compound; space group; system; theory; remark; result; measured
Pt5In3; Pbam; -; HSE06; -; density of electronic states g(E) within roughly 0.4 eV on either side of the Fermi level 0.256 states/eV per atom; -
YInAl6N8; Pm; Hg substituting for Al (site 2 of 6), 1 in 12; r2SCAN; -; "theoretical widest DOS gap near the Fermi level EF 1.435 eV; theoretical energy gap between occupied and unoccupied states 0.000 eV"; -
gurimite (Ba3V2O8); -; substitutional Rh impurity at the vanadium site, substitution level 1/4; HSE06; -; "theoretical widest DOS gap near the Fermi level EF 2.579 eV; theoretical energy gap between occupied and unoccupied states 2.579 eV"; undoped Ba3V2O8 (R-3m): band gap 3.8 eV (powder, diffuse reflectance)
stannite Ag2ZnSnS4; -; substitutional Pd impurity at the Sn site, substitution level 1/4; PBEsol; doubtful; "net spin magnetisation per cell 0.306 μ_B; maximum local spin moment 0.028 μ_B"; -
CdZn3S3Se; Amm2, No. 38; -; r2SCAN; -; "a-axis lattice constant 3.920 Å; b-axis length 7.930 Å; unit-cell parameter c 11.18 Å"; -
Ca2CdSb2 (100) surface; Cmc21, No. 36; 9.2 Å thick; PET-MAD-S 1.6+D3(BJ) (machine-learned potential); -; specific surface energy 1.03 J/m^2; -
wolframite-type NiMoO4; -; -; Hartree-Fock; -; maximum local spin moment 1.875 μ_B; NiMoO4 (C2/m): ordered moment 1.45 μB (for Ni, 1.5 K, neutron powder diffraction)
Au8Sb; I4/mmm, No. 139; -; PBEsol; -; bulk modulus K 152 GPa; -
MoO2 (311) surface; Fm-3m, No. 225; 8.9 Å thick; HISS; -; net magnetic moment μ 0.67 Bohr magnetons per atom; -
Ti3Ni2Si4; C2/m, No. 12; -; HSE06; -; theoretical bandgap 0.00 eV; -
Sr5Cu2O8; I4/mmm; Pb substituting for Sr (site 2 of 2), 1 in 15; r2SCAN; -; substitution energy 4.18 eV; -
Ag9Ge2O8I; C2/m; Cl substituting for O (site 3 of 3), 1 in 16; r2SCAN; -; "a-axis lattice constant 18.14 Å; b-axis length 6.712 Å; unit-cell parameter c 5.790 Å; average nearest-neighbor distance at the doped site 2.299 Å; ΔV/V (per-atom volumes) 2.065 %"; -
Y3SeS2; P-3m1, No. 164; neutral N interstitial defect, 24-atom host supercell, chemical potentials taken from the elemental phases; MS-B86bl; doubtful: it includes the strain energy of another functional's geometry; defect formation enthalpy ΔHf -0.51 eV; -
CaMgGe; P31m, No. 157; -; HISS; -; "theoretical widest DOS gap near the Fermi level EF 0.447 eV; theoretical energy gap between occupied and unoccupied states 0.447 eV"; -
TaNb4Si3; C2/c, No. 15; neutral Nb antisite on the Ta site, 32-atom simulation cell; r2SCAN; -; density of electronic states g(E) within roughly 0.4 eV on either side of the Fermi level 0.517 states/eV per atom; -
SrH2S2; P-3m1, No. 164; neutral H-site vacancy, 45-atom host supercell, chemical potentials taken from the elemental phases; vdW-DF-C09; doubtful: it includes the strain energy of another functional's geometry; defect formation enthalpy ΔHf 1.67 eV; -
Sc4In3N7; Imm2, No. 44; substitutional O impurity at the N site (site 3 of 7), substitution level 1/14; MS-PBEl; doubtful: it includes the strain energy of another functional's geometry; substitution energy -2.26 eV; -
K2TiFeO6; P4mm; neutral O vacancy (next to 1 Ti), 40-atom cell; PBEsol+DMFT; -; "maximum long-time d-shell magnetic moment in the paramagnetic phase 3.823 μ_B; highest instantaneous on-site magnetic moment of the d electrons 3.955 μ_B"; -
Cu2MnGaSe4; I-42m, No. 121; substitutional Si impurity at the Ga site, substitution level 1/4; HSE06; -; "net spin magnetisation per cell 17 μ_B; maximum local spin moment 4.357 μ_B"; -
Ba2SrS3 (10-10) surface; P-3m1, No. 164; 11.4 Å thick; LDA; -; ionization energy 3.96 eV; -
Ni2Si; I4/mmm, No. 139; -; PET-OMat-S (machine-learned potential); doubtful; cell volume per atom 12.5 A^3/atom; Ni2Si (P63/mmc): volume 10.51 Å³/atom (diffraction)
Sc3Ir2Ga3; P31m; -; r2SCAN+SOC; -; density of electronic states g(E) within roughly 0.4 eV on either side of the Fermi level 0.580 states/eV per atom; -
KBr3 (10-10) surface; R-3m, No. 166; 10.7 Å thick; HSE06; -; ionization energy 6.81 eV; -
HfZrNb4Al8; P4/mmm, No. 123; -; PBEsol; -; heat of formation -0.38 eV atom⁻¹; -